Calculated properties

crystal & space group & system & functional & remark & result & measured \\
\hline
PbGeS$_3$ & P2$_1$/c & atomically thin sheet, 2L & rev-vdW-DF2 & - & valence band maximum below the vacuum level 6.07 eV & - \\
AgAu & P4/mmm & (101) face, 7.0 Å thin film & PET-OMAD-S (machine-learned potential) & - & surface formation energy 1.00 J m-2 & - \\
ordered Mg$_{0.25}$Zn$_{0.75}$F$_2$ & Immm & - & HSE06@PBE & - & theoretical bandgap energy 6.64 eV & - \\
Zn$_2$CdS$_3$ & Cmc2$_1$ & (100) face, 11.9 Å thin film & Stillinger-Weber (force field) & - & surface formation energy 1.13 J m-2 & - \\
rock-salt CdS & - & (001) face, 5.4 Å thin film & HSE06 & - & theoretical bandgap energy 1.90 eV & bulk CdS (P63mc): band gap = 2.4 eV (bulk) \\
Al$_5$GaAs$_4$Sb$_2$ & Cm & - & PBE & - & average electron effective mass 0.08 m_e & - \\
MoVS2Se2 & P3m1 & neutral H interstitial, 24-atom cell & PBE+D3(BJ) & - & greatest distance moved by any host atom 0.046 Å & - \\
geikielite (MgTiO3) & R-3 & P substituting for O, 8.33% P & HSE06 & - & theoretical widest band gap in the vicinity of the Fermi level 1.817 eV; theoretical E$_{LUMO}$ − E$_{HOMO}$ 1.817 eV; total magnetic moment per cell 1 Bohr magnetons; maximum local spin moment 0.379 Bohr magnetons & undoped MgTiO3 (R-3): band gap = 3.7 eV (298 K) \\
Hf$_2$ZrTiO$_8$ & I$\bar{4}$ & substitutional Cu on the Ti site ($\mathrm{Cu_{Ti}}$), substitution level 1/4 & PET-OMat-S (machine-learned potential) & - & ΔE$_{sub}$ 9.74 eV & - \\
LaFePtSi$_2$ & I$\bar{4}$m2 & - & MACE-MPA-0 (machine-learned potential) & without LO-TO splitting & highest-frequency Γ mode without LO–TO splitting 350 cm-1 & - \\
wurtzite AlN & P63mc & Cd substituting for Al, 1 in 18 & mBJ & - & total magnetic moment per cell 1 Bohr magnetons; maximum local spin moment 0.204 Bohr magnetons & - \\
SnGe$_2$SeTe$_2$ & P3m1 & (11$\bar{2}$0) face, 6.4 Å thin film & HSE06 & doubtful: the cell's symmetry or starting geometry may have kept it from a lower structure & electron affinity 4.14 eV & - \\
C54 TiSi2 & Fddd & (001) surface, 10.6 Å film & PW91 & - & theoretical bandgap energy 0.00 eV & bulk TiSi2 (face-centred orthorhombic, Fddd): band gap = 0 eV (a metal, no gap) \\
ordered Al$_{1.5}$Ga$_{0.5}$O$_3$ & Cm & substitutional Si on the Al site ($\mathrm{Si_{Al}}$) (site 1 of 3), substitution level 1/9 & r2SCAN & doubtful: it includes the strain energy of another functional's geometry & ΔE$_{sub}$ 4.67 eV & - \\
AlIn$_5$P$_2$As$_3$Sb & Cm & - & PET-MAD-S 1.6 (machine-learned potential) & - & cell volume per atom 27.4 Å3/atom & - \\
α-Ga$_2$O$_3$ & R$\bar{3}$c & (0001) face, 6.8 Å thin film & HSE06@PBE & - & theoretical bandgap energy 4.53 eV & bulk Ga2O3 (α, corundum, R-3c): band gap = 5.1 eV \\
Bi₂SSeTe & R3m & atomically thin sheet, 2 monolayers & PW91 & - & theoretical bandgap energy 0.51 eV & - \\
ilmenite-type ZnTiO$_3$ & - & (0001) face, 9.4 Å thin film & TPSS & doubtful: it includes the strain energy of another functional's geometry & surface formation energy 0.54 J m-2 & - \\
W$_2$V$_2$S$_5$Te$_3$ & Cm & - & r2SCAN+rVV10 & - & DOS near E$_F$ (about ±0.4 eV) 0.419 states/eV per atom & - \\
Cs$_2$PtIBr$_3$ & Amm2 & substitutional Te on the I site ($\mathrm{Te_{I}}$), substitution level 1/4 & PBEsol & - & unit-cell parameter a 4.903 Å; unit-cell edge length b 11.38 Å; cell parameter along the c axis 10.63 Å; average nearest-neighbor distance at the doped site 2.521 Å; relative change in mean atomic volume 0.375 % & - \\
Al2AsSb & P3m1 & (11-20) surface, 8.4 Å film & HSE06@PBE & - & theoretical bandgap energy 1.86 eV & - \\
NaLiTi$_2$O$_4$ & C2/m & - & PBEsol & - & cell volume per atom 9.7 Å3/atom & - \\
ZrSnSi$_2$SO$_7$ & Cm & - & PW91 & - & theoretical bandgap energy 1.82 eV & - \\
ordered Mg$_{0.5}$Zn$_{0.5}$Te & P3m1 & (11$\bar{2}$0) face, 11.2 Å thin film & r2SCAN+rVV10 & - & valence band maximum below the vacuum level 5.80 eV & - \\
Ag$_3$In$_2$BiO$_6$ & C2/m & - & vdW-DF-cx & - & theoretical bandgap energy 1.85 eV & - \\
Sn$_2$Si$_2$S$_4$TeSe$_3$ & - & atomically thin sheet & vdW-DF-C09 & doubtful & E$_{vac}$ − E$_F$ 5.19 eV & - \\
Si$_2$GeO$_6$ & C222 & - & SevenNet-l3i5+D3(BJ) (machine-learned potential) & doubtful: the cell and its end members may not have kept one structure & mixing energy relative to SiO$_2$ and GeO$_2$ in the P6222 structure 4.520 meV/atom & - \\
CuAgBr2 & R3m & (11-20) surface, 4.1 Å film & PBE+D3(BJ) & - & electron affinity 3.59 eV & - \\
GeS & - & substitutional Sb on the Ge site ($\mathrm{Sb_{Ge}}$) in a sheet, 12.5% Sb substitution & PBEsol & doubtful & total magnetic moment per cell 0.333 Bohr magnetons; maximum local spin moment 0.041 Bohr magnetons & - \\
Ti6C5N & C2/m & - & LDA & - & unit-cell parameter a 5.199 Å; unit-cell edge length b 9.008 Å; cell parameter along the c axis 5.198 Å; D$_{calc}$ 5.227 g/cm³; mean distance to the closest neighbouring atom 2.119 Å; angle β between the conventional lattice vectors a and c 109.5 degrees & - \\
Nb$_6$AlSb & Pm$\bar{3}$ & - & PBE & - & unit-cell parameter a 5.252 Å & - \\
ordered W$_{0.5}$Mo$_{0.5}$Se$_2$ & P$\bar{6}$m2 & neutral W antisite on the Mo site ($\mathrm{W_{Mo}}$), 24-site supercell & GFN1-xTB (tight binding) & - & theoretical widest band gap in the vicinity of the Fermi level 1.155 eV; theoretical E$_{LUMO}$ − E$_{HOMO}$ 1.155 eV & W0.5Mo0.5Se2 (monolayer, P63/mmc): optical gap = 1.57 eV (monolayer, 300 K, photoluminescence) \\